With DFT (PBE), we obtain for ZrTa6C7 (space group C2/m) an a-axis length of 5.514 Å, a b of 3.185 Å and a unit-cell edge length c of 18.32 Å.
Calculations on the P_C defect in TaNbCN (space group P3m1) (1 in 9) with DFT (PBEsol) yield an a-axis length of 3.032 Å, a unit-cell edge length c of 5.500 Å, an average nearest-neighbor distance at the 6-coordinate dopant site of 2.344 Å and a volumetric strain based on volume per atom of 2.488 %.
With DFT (PBEsol), we obtain for Cr substituting for Mn in MnPd2 (space group Pnma) (1 in 8) an a-axis length of 5.398 Å, a b of 3.922 Å, a unit-cell edge length c of 8.044 Å, an average nearest-neighbor distance at the 12-coordinate dopant site of 2.713 Å and a volumetric strain based on volume per atom of -0.144 %.
With DFT (PBE), we obtain for RuRh2Co3 (space group P3m1) an a-axis length of 2.649 Å and a unit-cell edge length c of 12.45 Å.
With DFT (PBE), we obtain for a (100)-oriented slab of ordered AlP0.6As0.4 (about 8 Å thick ({110} on the underlying cubic axes)) an a-axis length of 5.592 Å, a b of 19.78 Å, an average nearest-neighbor distance ⟨dNN⟩ of 2.371 Å and a separation of the outermost nuclei along the surface normal of 6.578 Å.
With DFT (PBEsol), we obtain for the Sc_Zr defect (site 1 of 2) in Zr3Ag (space group P4/mmm) (under -1% of biaxial strain in the (001) plane, 4.17% Sc) an a-axis length of 4.301 Å, a unit-cell edge length c of 4.408 Å, an average nearest-neighbor distance at the 12-coordinate dopant site of 3.072 Å and a volumetric strain based on volume per atom of 0.125 %.
Calculations on MgCdGa4O8 (space group F-43m) with DFT (PBE) yield an a-axis length of 8.616 Å.
Calculations on the Bi_Ta defect in TaMoS2Se2 (space group P-6m2) (1 in 4) with r2SCAN+D3(BJ) yield an a-axis length of 3.389 Å, a unit-cell edge length c of 12.56 Å, an average nearest-neighbor distance at the 6-coordinate dopant site of 2.683 Å and a volumetric strain based on volume per atom of 4.476 %.
With DFT (PBEsol), we obtain for InY2AlN4 (space group P3m1) an a-axis length of 3.597 Å, a unit-cell edge length c of 10.98 Å, a ρ_calc of 5.070 g/cm3, an average nearest-neighbor distance ⟨dNN⟩ of 2.084 Å and a shortest nearest-neighbor distance of 1.845 Å.
Calculations on the Sb_Si defect in ZnSiN2 (zinc silicon nitride) (space group P3m1) (under +1.2% of biaxial strain in the (0001) plane (on the ordered crystal's own axes), 1 in 9) with DFT (PBE) yield an a-axis length of 3.109 Å, a unit-cell edge length c of 5.288 Å, a ⟨dNN⟩ at the dopant site of 1.975 Å and a volumetric strain based on volume per atom of 0.827 %.
With rev-vdW-DF2, we obtain for WSeTe (space group P-3m1) an a-axis length of 3.423 Å, a unit-cell edge length c of 27.26 Å, a ρ_calc of 9.372 g/cm3, an average nearest-neighbor distance ⟨dNN⟩ of 2.618 Å and a mean layer spacing of 6.815 Å.
Calculations on FeS (space group P4/nmm) with PBE+D3(BJ) yield an a-axis length of 3.567 Å, a unit-cell edge length c of 4.851 Å, a ρ_calc of 4.729 g/cm3, an average nearest-neighbor distance ⟨dNN⟩ of 2.158 Å and a mean layer spacing of 4.851 Å. In experiments on FeS (P4/nmm), a = 3.675, c = 5.03 Å (mackinawite) and the density is 4.3 g/cm³ (mackinawite, natural mineral, minor Ni, calculated from X-ray cell).
Calculations on ordered Mg0.5Zn0.5O (space group P3m1) with DFT (PBE) yield an a-axis length of 3.297 Å and a unit-cell edge length c of 20.87 Å.
Calculations on the Si_N defect (site 6 of 6) in Ga5AlN6 (space group P3m1) (5.56% Si) with DFT (PBEsol) yield an a-axis length of 3.203 Å, a unit-cell edge length c of 15.79 Å, an average nearest-neighbor distance at the 4-coordinate dopant site of 2.259 Å and a volumetric strain based on volume per atom of 4.253 %.
With DFT (PBEsol), we obtain for Ni3Al4 (space group C2/m) an a-axis length of 11.24 Å, a b of 3.843 Å, a unit-cell edge length c of 4.769 Å, a ρ_calc of 4.809 g/cm3, an average nearest-neighbor distance ⟨dNN⟩ of 2.394 Å and a ∠(a, c) of the conventional cell of 107.9 °.
With DFT (PBEsol), we obtain for Au substituting for Ni in FeCoPdNi (space group Pmmm) (25% Au) an a-axis length of 3.626 Å, a b of 3.634 Å, a unit-cell edge length c of 3.718 Å, an average nearest-neighbor distance at the 12-coordinate dopant site of 2.650 Å and a volumetric strain based on volume per atom of 3.830 %.
With DFT (PBEsol), we obtain for InGaAlP3 (space group P3m1) an a-axis length of 3.952 Å, a unit-cell edge length c of 9.722 Å, a ρ_calc of 3.844 g/cm3, an average nearest-neighbor distance ⟨dNN⟩ of 2.386 Å and a shortest nearest-neighbor distance of 2.352 Å.
Calculations on InAl4P3As2 (space group Cm) with DFT (PBE) yield an a-axis length of 13.31 Å, a b of 4.010 Å and a unit-cell edge length c of 9.829 Å.
Calculations on InGa3Se3S (space group P3m1) with PBE+D3(BJ) yield an a-axis length of 3.798 Å and a unit-cell edge length c of 16.03 Å.
With DFT (PBEsol), we obtain for the Sn_Pb defect in orthorhombic lead chloride (1 in 8) an a-axis length of 7.554 Å, a b of 4.467 Å, a unit-cell edge length c of 9.071 Å, an average nearest-neighbor distance at the 7-coordinate dopant site of 2.925 Å and a volumetric strain based on volume per atom of -0.151 %.
With DFT (PBE), we obtain for Pb3Sn2S2Se3 (space group R-3m) an a-axis length of 4.292 Å, a unit-cell edge length c of 52.60 Å, a ρ_calc of 6.888 g/cm3, an average nearest-neighbor distance ⟨dNN⟩ of 3.015 Å and a shortest nearest-neighbor distance of 2.953 Å.
Calculations on ordered Hf0.5Zr0.5S2 (space group C2/m) with PBE+D3(BJ) yield an a-axis length of 13.08 Å, a b of 3.622 Å, a unit-cell edge length c of 6.269 Å, a ρ_calc of 5.068 g/cm3, an average nearest-neighbor distance ⟨dNN⟩ of 2.542 Å and a ∠(a, c) of the conventional cell of 118.6 °.
Calculations on B27 iron monoboride with DFT (PBEsol) yield an a-axis length of 5.349 Å, a b of 2.942 Å, a unit-cell edge length c of 3.969 Å, a ρ_calc of 7.088 g/cm3, an average nearest-neighbor distance ⟨dNN⟩ of 1.958 Å and a shortest nearest-neighbor distance of 1.792 Å. When FeB (Pnma) is measured, a = 5.51, b = 2.95, c = 4.06 Å (powder, room-temperature XRD, on the paper's own axes) and the density is 6.75 g/cm³.
With DFT (PBE), we obtain for HfC (hafnium carbide) (space group P63mc) an a-axis length of 3.666 Å and a unit-cell edge length c of 10.81 Å.